formula  space group  system  expt.  theory  remark  result
SnSi7C8  Pm  -  -  DFT (PBEsol)  -  electron band mass 0.34 m_e
InGa2Sb3  Imm2  -  -  PET-OMat-S (machine-learned potential)  -  lowest zone-centre optic mode frequency (negative when imaginary) 43.81 cm^-1
MgMn3Se4  P-4m2  -  -  DFT-LDA  -  cell volume per atom 23 Å³/atom
Nb4CN3  Cmmm  -  -  DFT (PBEsol)  -  density of states N(E) averaged over approximately EF ± 0.2 eV 0.416 states/eV per atom
ceria (CeO2)  -  +1.5% shear, axes [110] and [001]  -  r2SCAN meta-GGA  -  E_strain 0.542 meV atom⁻¹; stress in shear 0.838 GPa
ordered W0.6Mo0.4  Fmmm  (001) biaxial strain, ε = +2%  -  DFT (PBE)  -  cell volume per atom 16 Å³/atom
rock-salt CsCl  Fm-3m  -  volume = 43.24 Å³/atom (diffraction)  DFT-LDA  -  cell volume per atom 38 Å³/atom
HfZrSe4  P-3m1  +2.4% shear strain between [1-100] and [11-20]  -  PBE0@PBE  -  calculated band gap Eg 1.5 eV
Ga3As2Bi  I-4m2  in the Ga3P2Bi lattice  -  PET-OMAD-S (machine-learned potential)  -  elastic constant C44 36.39 GPa; Poisson's ratio (Hill) 0.341; polycrystalline P-wave velocity 4.170 km/s; transverse sound velocity vt of the polycrystalline aggregate 2.046 km/s; Debye characteristic temperature from elastic data 239.1 K
Al8BC5  R-3m  -1.6% axial strain in the [0001] direction  -  DFT (PBEsol)  -  average strain perpendicular to the loading direction 0.301 %
Hg3Bi  Fm-3m  -  -  PET-OMat-S (machine-learned potential)  -  cell volume per atom 28 Å³/atom
GeSi2O6  C222  (100) biaxial strain, ε = +2%  -  DFT (PBEsol)  -  mean in-plane stress σ∥ (positive = tensile) 3.337 GPa
Pr2MgSnO6  P4/mmm  -  -  DFT (PBEsol)  -  formation energy from the elements -2.6 eV/atom
CrBr3  -  sheet, +1% biaxial strain in its plane  -  r²SCAN+rVV10  -  E_vac − E_VBM 7.1 eV
ordered CdS0.75Se0.25  P3m1  (0001) biaxial strain, ε = -0.5%  -  B3LYP  -  calculated band gap Eg 1.9 eV
TiTaRu4  F-43m  -  -  DFT (PBE)  -  cell volume per atom 15 Å³/atom
8H-ZnS  P6_3mc  (0001) biaxial strain, ε = -2%  unstrained ZnS (phase not stated): hole mass = 0.58 m_e  DFT (PBEsol)  -  directional harmonic mean hole mass ⟨1/mh*⟩⁻¹ 0.416 m_e; E_strain 8.283 meV atom⁻¹; mean in-plane stress σ∥ (positive = tensile) -3.352 GPa
ZrTa2NbN4  Cmmm  -  -  SevenNet-l3i5 (machine-learned potential)  -  B0 307 GPa
B2NSb  R3m  -  -  DFT (PBEsol)  -  cell volume per atom 12 Å³/atom
La3Sc3Tl2C2  P-4m2  biaxially strained by +3% in the (001) plane, cell otherwise fixed  -  DFT (PBEsol)  -  calculated band gap Eg 0.0 eV
trigonal Te  -  -  shear modulus = 16 GPa (trigonal), Young's modulus = 43 GPa (trigonal), C11 = 32.57 GPa (trigonal, single crystal, 298 K), C12 = 8.45 GPa (single crystal), C13 = 24.9 GPa (trigonal, single crystal, constant electric field), C33 = 71.7 GPa (trigonal, single crystal, 298 K)  PET-OMat-S+D3(BJ) (machine-learned potential)  -  polycrystalline shear modulus in the Voigt-Reuss-Hill approximation 12.48 GPa; E_VRH 33.33 GPa; elastic constant C11 44.73 GPa; elastic constant C12 20.60 GPa; elastic constant C13 37.96 GPa; elastic constant C33 54.36 GPa
HfTa2NbC4  Cm  -1.5% biaxial strain in the (001) plane  -  r2SCAN meta-GGA  -  density of states N(E) averaged over approximately EF ± 0.2 eV 0.291 states/eV per atom; E_strain 11.73 meV atom⁻¹; mean in-plane stress σ∥ (positive = tensile) -11.11 GPa
L12 Fe3Pt  Pm-3m  -  volume = 12.97 Å³/atom (diffraction)  r2SCAN meta-GGA  -  cell volume per atom 13 Å³/atom
Sr2PdO3  Immm  -1% uniaxial strain along [001]  -  r2SCAN meta-GGA  without LO-TO splitting  ω_max(Γ) 622 cm^-1
HgZn2Te3  P6_3mc  -  -  MACE-MPA-0 (machine-learned potential)  -  cell volume per atom 32 Å³/atom
Li3La  Fm-3m  -  -  r2SCAN meta-GGA  -  cell volume per atom 27 Å³/atom
ordered Si0.5Sn0.5  Pm-3m  -  -  PW91  -  Fermi velocity averaged over the Fermi surface 13.08 10⁵ m/s; relative energy vs. the P3m1 polymorph 370.9 meV atom⁻¹
Mn3Rh3Sn2  P4mm  -  -  LDA (VWN)  -  calculated band gap Eg 0.0 eV
H2FeO2  -  freestanding sheet, in-plane εxx = εyy = -1%  -  r2SCAN meta-GGA  -  lowest zone-centre optic mode frequency (negative when imaginary) 234.6 cm^-1
MgZnS2  R-3m  -  -  DFT (PBE)  -  calculated Eg^dir 1.451 eV
Cs2CuScCl6  P-3m1  -  -  DFT (PBE)  -  cell volume per atom 29 Å³/atom
Hf2CN  P4/mmm  -  -  DFT (PBE)  -  density of states N(E) averaged over approximately EF ± 0.2 eV 0.220 states/eV per atom; Fermi velocity averaged over the Fermi surface 8.964 10⁵ m/s